Calculated properties

* cuprite (cuprous oxide): LDA volume 12.1 Å3/atom [measured: volume = 12.97 Å³/atom (diffraction)]
* ε-Ag3Sn (Pmmn), (100) surface, 9.6 Å film: GGA-PBEsol nearest-neighbor distance averaged over all atoms 2.902 Å, slab thickness between the outermost nuclei 7.299 Å, shortest interatomic distance d_min 2.884 Å
* InGaAl₂O₆ (indium gallium aluminum oxide) (Cm): GGA-PBEsol CBM effective mass 0.29 m₀
* TiSnSe₄ (titanium tin selenide) (P2/m): LDA density of states at the Fermi energy 0.302 states/eV per atom
* HfZrO4 (Pc), neutral Hf interstitial, 24-atom cell: GGA-PBE calculated largest energy gap near the Fermi level 2.188 eV, calculated E_gap (HOMO-LUMO) 0.275 eV
* HfSnS4 (C2/m), sheet, 1 layer: PBE+D3(BJ) nearest-neighbor distance averaged over all atoms 2.554 Å, geometric thickness (center to center of the outermost atoms) 2.944 Å, a-axis length 3.631 Å, b 6.365 Å
* GeSiO₄(001) surface (P2₁), 14.1 Å film: HSE06@PBE VBM depth below vacuum 9.51 eV
* BaCuTeF (P4/nmm): SevenNet-l3i5 (machine-learned potential) heat of formation -1.95 eV atom⁻¹
* BeCdHgSe₃ (beryllium cadmium mercury selenide) (P3m1), point defect Li_{Be}, 1 in 4: r²SCAN length of lattice vector c 10.27 Å, average distance from the impurity site to the 4 nearest atoms 2.605 Å, relative change in volume per atom 3.244 %
* PbSnSe₂ (lead tin selenide) (R3̄m), point defect In_{Pb}, 1 in 7: GGA-PBEsol calculated E_gap (HOMO-LUMO) 0.000 eV
* HfSn2GeO8 (Immm), Al substituting for Sn, 1 in 4: r²SCAN (remark: doubtful) substitutional energy -1.24 eV
* C15 MgZn₂ (Fd3̄m), neutral point defect V_{Zn}, 24-atom cell, Mg-rich: LDA (remark: doubtful) E_form 0.72 eV